formula	space group	system	method	computed E_g [eV]	experiment
LaY2Sc3O9	Cm	-	mBJ	4.5	-
Fe₂CoPdNi₂	C2/m, monoclinic	(100) facet, 7.5 Å thick	r2SCAN	0.0	-
NaCl-type neptunium nitride	-	(001) facet, 14.4 Å thick	PBEsol	0.0	bulk NpN (NaCl type, Fm-3m): band gap 0 eV (metallic, no gap)
AgTlI2	I4/mcm	(100) surface, 12.3 Å film	sX-LDA	2.1	-
CsFeGaF₆	P312, trigonal	-	HSE06	3.6	-
RhZn₂Ga	P6₃/mmc, hexagonal	(112̄0) facet, 10.4 Å thick	PBEsol	0.0	-
KTlCdSnTe₄	I222, orthorhombic	-	HISS	2.0	-
CoAuSn₄	P4/mmm, tetragonal	(101) facet, 7.4 Å thick	HSE06	0.0	-
Zr₈Ga₄BC₃	R3̄m, rhombohedral	-	HSE06	0.0	-
RbNaTeBr₆	P312, trigonal	-	PBEsol	2.7	-
Zr₈Ni₂AlGa	P422, tetragonal	-	N12	0.0	-
Fe2NiB	Pnma	-	LDA	0.0	-
MgZn₅Se₄Te₂	P31m, trigonal	-	r2SCAN	1.9	-
HgTl₄S₂	P1̄, triclinic	(100) facet, 7.8 Å thick	r2SCAN	1.3	-
gadolinium scandate (GdScO₃)	P2₁/m, monoclinic	(010) facet, 7.7 Å thick	HSE06	4.5	-
Rb₂HgGeSe₄	I4̄2m, tetragonal	(001) facet, 10.4 Å thick	LDA	0.0	-
CsHg₂TlSe₄	I222, orthorhombic	-	CAM-B3LYP	4.6	-
TlSe-type KInS₂	I4/mcm, tetragonal	(101) facet, 12.6 Å thick	LDA	2.0	-
YCu3Ga2	P63/mmc	(10-10) surface, 7.1 Å film	HSE06	0.0	-
SnSeTe	P21/m	-	HSE06	0.0	-
AuCu	Pm-3m	(110) surface, 6.5 Å film	WC	0.0	-
BaSrW₂O₈	I4̄m2, tetragonal	(100) facet, 7.8 Å thick	HSE06	6.3	-
SrCuCo₂F₈	Cmmm, orthorhombic	(010) facet, 10.8 Å thick	HSE06	2.0	-
Ti4FeZn	P4/mmm	-	r2SCAN	0.0	-
alpha-triniobium octabromide	-	2D sheet, number of layers: 1	MGGAC	0.0	bulk Nb3Br8 (layer-dimerized low-temperature phase, R-3m): optical gap 0.37 eV (single crystal, FTIR transmission spectroscopy)
TaCo	P6₃/mmc, hexagonal	-	HSE06	0.0	-
MgMnPd₆	I4mm, tetragonal	(100) facet, 5.8 Å thick	HSE06	0.0	-
Ir₂NiGe₄	C2/m, monoclinic	(001) facet, 11.1 Å thick	r²SCAN+rVV10	0.0	-
SnAg	P6₃/mmc, hexagonal	-	r2SCAN	0.0	-
Li3MoO3F3	R3	-	PBEsol+DMFT	4.6	-
V₄Cr₅	I4/mmm, tetragonal	(110) facet, 18.3 Å thick	HSE06	0.0	-
CaScInO₄	Cmc2₁, orthorhombic	-	GW (G₀W₀@r²SCAN)	5.2	-